Calculated properties

## Cd2 Mg1 O7 Zn4 in #8, neutral zinc-on-cadmium antisite (site 1 of 2), 42 atoms per supercell
DSH results
calculated maximum bandgap in the neighbourhood of the Fermi energy: 3.148 eV
calculated energy of the lowest unoccupied state relative to the highest occupied state: 3.148 eV

## β-vanadium(V) oxide, aluminum substitutional on vanadium (4-fold site), 1-in-8 replacement
r2SCAN0 results
calculated maximum bandgap in the neighbourhood of the Fermi energy: 2.908 eV
calculated energy of the lowest unoccupied state relative to the highest occupied state: 2.908 eV
net μ_spin per cell: 2 μ_B
maximum local spin moment: 0.814 μ_B
lab value: undoped V2O5 (orthorhombic layered (Pmmn)): optical gap = 2.3 eV (single crystal, 300 K, transmission EELS)

## Mn1 O4 U1 in #74
M06-SX results
remark: doubtful
calculated maximum bandgap in the neighbourhood of the Fermi energy: 1.806 eV

## CdCN₂ (cadmium cyanamide) in #166, calcium substitutional on cadmium, 1-in-13 replacement
CAM-B3LYP results
calculated maximum bandgap in the neighbourhood of the Fermi energy: 6.657 eV
calculated energy of the lowest unoccupied state relative to the highest occupied state: 6.657 eV

## low-pressure magnesium boron nitride, tellurium substitutional on boron, 1-in-6 replacement
HSE06 hybrid DFT results
calculated maximum bandgap in the neighbourhood of the Fermi energy: 1.200 eV
calculated energy of the lowest unoccupied state relative to the highest occupied state: 1.200 eV
net μ_spin per cell: 1 μ_B
maximum local spin moment: 0.179 μ_B

## γ-Ba₄Ta₂O₉ in #176, yttrium substitutional on barium (site 2 of 3), 1-in-8 replacement
HSE06 hybrid DFT results
calculated maximum bandgap in the neighbourhood of the Fermi energy: 4.988 eV
calculated energy of the lowest unoccupied state relative to the highest occupied state: 0.000 eV

## Mo2 S3 Te1 in #12, neutral molybdenum-on-tellurium antisite, 24 atoms per supercell
HSE06 hybrid DFT results
calculated maximum bandgap in the neighbourhood of the Fermi energy: 0.705 eV
calculated energy of the lowest unoccupied state relative to the highest occupied state: 0.705 eV
net μ_spin per cell: 2 μ_B
maximum local spin moment: 2.208 μ_B

## zinc-blende aluminum antimonide, nickel substitutional on aluminum, 1-in-27 replacement
HSE06 hybrid DFT results
remark: doubtful: the k-mesh, or the interpolation on it, may be too coarse
calculated maximum bandgap in the neighbourhood of the Fermi energy: 0.734 eV
net μ_spin per cell: 3 μ_B
maximum local spin moment: 1.157 μ_B
lab value: undoped AlSb (F-43m): band gap = 1.6 eV

## Al2 Ru1 Ti1 in #216
TASK results
calculated maximum bandgap in the neighbourhood of the Fermi energy: 0.942 eV
calculated energy of the lowest unoccupied state relative to the highest occupied state: 0.942 eV

## CuC4N2H4Cl2, Hg substituting for Cu in a sheet, 1 in 4
HSE06 hybrid DFT results
calculated maximum bandgap in the neighbourhood of the Fermi energy: 2.830 eV
calculated energy of the lowest unoccupied state relative to the highest occupied state: 2.830 eV

## MgHgTe2 in C2/c
DFT (PBEsol) results
calculated maximum bandgap in the neighbourhood of the Fermi energy: 0.971 eV
calculated energy of the lowest unoccupied state relative to the highest occupied state: 0.971 eV

## Zn2TiO4 in P4322, Si substituting for Zn (6-fold site), 1 in 8
DD-RSH-CAM results
remark: doubtful: a hybrid seldom loses a moment, so this one has probably kept a false state from its start
calculated maximum bandgap in the neighbourhood of the Fermi energy: 3.000 eV
calculated energy of the lowest unoccupied state relative to the highest occupied state: 3.000 eV
net μ_spin per cell: 0.000 μ_B
maximum local spin moment: 0.754 μ_B
lab value: undoped Zn2TiO4 (cubic inverse spinel, Fd-3m): optical gap = 3.44 eV (direct Tauc plot, phase assigned within multiphase powder, diffuse reflectance Tauc plot)

## Mo3 Nb2 S7 Se3, neutral sulfur vacancy (site 6 of 7) in a sheet, 30 atoms per supercell
HISS results
calculated maximum bandgap in the neighbourhood of the Fermi energy: 0.805 eV
calculated energy of the lowest unoccupied state relative to the highest occupied state: 0.322 eV

## SrZn2P2 in P-3m1, Cu substituting for Zn, 1 in 12
DFT (PBEsol) results
calculated maximum bandgap in the neighbourhood of the Fermi energy: 0.635 eV
calculated energy of the lowest unoccupied state relative to the highest occupied state: 0.000 eV
lab value: SrZn2P2 (P-3m1): optical gap = 1.7 eV (an indirect gap, at an unstated temperature, from a diffuse-reflectance Tauc plot, on a powder)

## chalcopyrite magnesium silicon phosphide in #122, molybdenum substitutional on silicon, 1-in-16 replacement
HSE06 hybrid DFT results
calculated maximum bandgap in the neighbourhood of the Fermi energy: 1.441 eV
calculated energy of the lowest unoccupied state relative to the highest occupied state: 1.441 eV
net μ_spin per cell: 2 μ_B
maximum local spin moment: 1.312 μ_B
lab value: undoped MgSiP2 (chalcopyrite, I-42d): band gap = 2.34 eV (UV-vis-NIR transmittance)

## I6 In1 Na2 Y1 in #146, neutral sodium vacancy (site 2 of 2), 30 atoms per supercell
HSE03 results
calculated maximum bandgap in the neighbourhood of the Fermi energy: 2.120 eV
calculated energy of the lowest unoccupied state relative to the highest occupied state: 0.350 eV
net μ_spin per cell: 1 μ_B
maximum local spin moment: 0.341 μ_B